Compound; Space group; System; Theory; Remark; Result; experimental value
tetragonal Ag₂PrSi₂; #139; -; r²SCAN; -; "N(E) within ~0.2 eV of EF 0.456 states/eV per atom; spin polarization near EF 43.08 %; maximum site-projected spin moment 2.026 μB"; -
Mg3SSe2; P3m1; (11-20) surface, 6.2 Å film; r²SCAN; -; ionisation energy 6.14 eV; -
Be3Mn; Pm-3m; (111) surface, 9.3 Å film; PBEsol; -; theoretical electronic band gap 0.00 eV; -
tetragonal Si₂CGe; #115; -; PBE+D3(BJ); -; N(E) within ~0.2 eV of EF 0.093 states/eV per atom; -
orthorhombic Nb₂CN(100) surface; #44; 8.9 Å film; PBEsol; -; WF 4.00 eV; -
NaCl-type yttrium monoarsenide(001) surface; -; 5.7 Å film; PBEsol; -; WF 3.83 eV; -
monoclinic NbVO₅; #10; -; HSE06; -; theoretical electronic band gap 2.20 eV; -
monoclinic HfGeN₂O; #9; -; SevenNet-l3i5 (machine-learned potential); -; heat of formation -1.30 eV/atom; -
TiVO4; Cmmm; (010) surface, 6.5 Å film; RPBE; doubtful: it includes the strain energy of another functional's geometry; surface energy γ 0.01 J m⁻²; -
rhombohedral germanium monotelluride(112̄0) surface; -; 16.9 Å film; PBE; -; ionisation energy 4.76 eV; -
berndtite (tin(IV) sulfide); #164; point defect Sᵢ (q = 0), under +1% of biaxial strain in the (0001) plane, 27-atom cell; PBE+D3(BJ); -; maximum host-atom displacement 0.612 Å; -
orthorhombic hafnium dioxide(001) surface; #61; 15.3 Å film; PBE; -; surface energy γ 1.59 J m⁻²; -
hexagonal MoSnS₄; #187; point defect P_S (next to 3 Mo), 1 in 16; SevenNet-0+D3(BJ) (machine-learned potential); -; energy of substitution 1.11 eV; -
rhombohedral Al₂AsSb; #160; point defect V_Al (q = 0) (next to 1 As and 3 Sb), 28-atom cell; PBEsol; -; "average outward displacement of the defect's nearest neighbors -0.375 Å; maximum host-atom displacement 0.438 Å"; -
monoclinic Ge₄SSeTe₂; #11; -; rev-vdW-DF2; -; hole eff. mass (directional harmonic avg.) 0.144 m_0; -
chalcopyrite CaGeN₂; -; -; PBEsol; -; heat of formation -0.79 eV/atom; -
η-AuSn4; Ccce; (001) surface, 9.8 Å film; PBE; -; WF 4.31 eV; -
Ruddlesden-Popper barium orthoplumbate(001) surface; #139; 19.9 Å film; PBEsol; -; ionisation energy 4.05 eV; -
In3Al3P2Sb4; P3m1; neutral In vacancy (next to 3 P and 1 Sb), 36-atom cell; PBE; doubtful; "net spin magnetic moment per cell 0.348 μB; maximum site-projected spin moment 0.030 μB"; -
1T-HfSe2; P-3m1; sheet, 2 layers; PBE+D3(BJ); -; electron affinity 5.02 eV; -
orthorhombic ZrWSi₂(010) surface; #26; 10.0 Å film; PBE; -; N(E) within ~0.2 eV of EF 0.688 states/eV per atom; -
Pd2Si; P31m; -; LDA; -; N(E) within ~0.4 eV of EF 0.204 states/eV per atom; -
tetragonal Pd₂CaAs₂(100) surface; #139; 8.6 Å film; vdW-DF; -; theoretical electronic band gap 0.00 eV; bulk Pd2CaAs2 (I4/mmm): band gap = 0 eV (a metal, no gap)
tetragonal AlCoRuTa(110) surface; #99; 6.6 Å film; PBE; -; surface energy γ 1.97 J m⁻²; -
rhombohedral Ti₂CN; #166; -; PBEsol; -; "a 3.006 Å; c 29.46 Å"; -
monoclinic Al₂GaScO₆; #8; point defect V_Al (q = 0) (site 2 of 2), 30-atom cell; r²SCAN; -; "net spin magnetic moment per cell 3 μB; maximum site-projected spin moment 0.717 μB"; -
trigonal Ge₂As₂Te₅; #164; point defect V_Te (q = 0) (next to 3 As), 36-atom cell, from the pure elements; PBE+rVV10L; doubtful: it includes the strain energy of another functional's geometry; E_form 1.72 eV; -
monoclinic GaIn₃Te₂Se₂(100) surface; #5; 4.1 Å film; LDA; doubtful: it includes the strain energy of another functional's geometry; surface energy γ 0.27 J m⁻²; -
trigonal Zn₃MgO₄; #156; point defect Oᵢ (q = 0), 32-atom cell, from the pure elements; SevenNet-l3i5 (machine-learned potential); -; E_form 2.02 eV; -
hexagonal WNbSe₂Te₂; #187; -; PBE+D3(BJ); doubtful; N(E) within ~0.4 eV of EF 0.512 states/eV per atom; -
monoclinic NiCoGeSi(100) surface; #4; 9.2 Å film; PBE; -; "mean NN distance 2.303 Å; film thickness measured between the outermost atomic centers 8.510 Å; minimum interatomic distance 2.219 Å"; -
Al2Se3; R3; neutral Al vacancy (3-fold site), 30-atom cell, Al-rich; PET-OMat-S (machine-learned potential); doubtful: the cell, or its vacuum, may be too small for this result; E_form 2.03 eV; -